MgTi4C2N3 (No. 71), (105) surface by r2SCAN meta-GGA -> surface energy 1.49 J/m2
BaIr2O6 (P63/mcm) by r2SCAN meta-GGA -> net magnetic moment 0.00 μB/atom
MgHfZr2N4 (P4/mmm) by r2SCAN meta-GGA -> shear modulus 181 GPa, Young's modulus 438 GPa
SrCa2SnTe4 (No. 139) by r²SCAN+rVV10 -> shear modulus 25 GPa, Young's modulus 62 GPa
HgIn3Ge3TaO14 (No. 166) by HSEsol -> formation energy -1.78 eV/atom
Hf4Ta3Hg2B12 (P-3m1) by r2SCAN meta-GGA -> volume 11.1 Å³/atom
Zn4Ti3Ge3O16 (No. 2), (010) surface by r2SCAN meta-GGA -> surface energy 1.08 J/m2
LiY3Zn4 (No. 229) by r2SCAN meta-GGA -> bulk modulus 58 GPa
HfIr5Ga2 (I4/mmm) by DFT (PBEsol) -> volume 14.4 Å³/atom
PbSb2O6-type calcium metaantimonate by r2SCAN meta-GGA -> shear modulus 57 GPa, Young's modulus 147 GPa
Fe2Pd2Pt (No. 83) by r2SCAN meta-GGA -> largest atomic moment 3.36 μB, magnetisation 1.26 T, size of the spin polarisation at Fermi level 60 %, lead of parallel spins over the best other order 63 meV per magnetic atom
AgAu2Sc2InO6 (No. 12) by r2SCAN meta-GGA -> density 7.86 g/cm³, cohesive energy 5.13 eV/atom
Hg2Ta2O7 pyrochlore, neutral vacancy on the O sublattice, μ_O at the O-rich limit by HSE06 hybrid DFT -> formation energy 1.67 eV
Ti2BiAs (No. 194), (10-10) surface by the study of adsorption in HSE06 (starting from r²SCAN's structures) -> adsorption energy of Cl by HSE06 -1.50 eV
Ta2Os5Ga2 (No. 63), (010) surface by r2SCAN meta-GGA -> surface energy 2.69 J/m2
RbScZr2O2N2 (R3m) by r2SCAN meta-GGA -> density 5.78 g/cm³, energy above competing phases 79 meV/atom, cohesive energy 6.32 eV/atom, states at Fermi level 0.17 per eV per atom
TaFe3 (No. 194) by r2SCAN meta-GGA -> density 11.13 g/cm³, energy above competing phases 216 meV/atom, cohesive energy 5.32 eV/atom, states at Fermi level 0.67 per eV per atom
NaHfTi2N4 (R-3m) by r2SCAN meta-GGA -> volume 11.0 Å³/atom
CsVO2(SO4) (No. 57) by r2SCAN meta-GGA -> shear modulus 12 GPa, Young's modulus 31 GPa
Pb6Zr15N10 (No. 164), (0001) surface by r2SCAN meta-GGA (remark: on (0001), next to Pb) -> barrier to splitting adsorbed H2O in r2SCAN 2.13 eV, barrier to splitting gaseous H2O in r2SCAN 2.03 eV, energy of H2O's fragments side by side in r2SCAN 1.78 eV, transition-state energy for splitting H2O in r2SCAN 2.03 eV
LiSrAs (No. 187) by r2SCAN meta-GGA -> volume 23.9 Å³/atom; vs lab value: LiSrAs (Pnma): volume 23.13 Å³/atom (295 K, diffraction)
HPO3 (No. 4) by r²SCAN+U+rVV10 -> volume 10.7 Å³/atom
In3VO7 (No. 160) by r2SCAN meta-GGA -> shear modulus 27 GPa, Young's modulus 74 GPa
ZnInGeAs3 (No. 8), (51-2) surface by r²SCAN+rVV10 -> surface energy 0.76 J/m2
BeAl10Si5C4N12 (P3m1) by HSE06 hybrid DFT -> calculated least direct gap 4.31 eV, density 3.27 g/cm³, energy above competing phases 38 meV/atom
Mg2Ni3Pt (No. 166), (02-21) surface by r2SCAN meta-GGA -> work function 4.16 eV
BaCaCoN2 (No. 12) by r2SCAN meta-GGA -> net magnetic moment 0.00 μB/atom
SrCuZnGaS4 (P31) by HSEsol -> calculated band gap 2.90 eV
Bi2CuSbO4(TeO3)2 (No. 2) by r2SCAN meta-GGA -> calculated least direct gap 1.84 eV, calculated band gap with spin-orbit coupling 1.69 eV
Cs2RbCuWTeS4 (No. 11) by r²SCAN+rVV10 -> bulk modulus 14 GPa
BaNd5Te8 (I-4) by r²SCAN+rVV10 (remark: 51% if the elements aren't told apart) -> share of the equilibrium shape on its main form of face 27 %
Bi2Si3S9 (No. 176) by HSE06+D3 -> calculated band gap 2.77 eV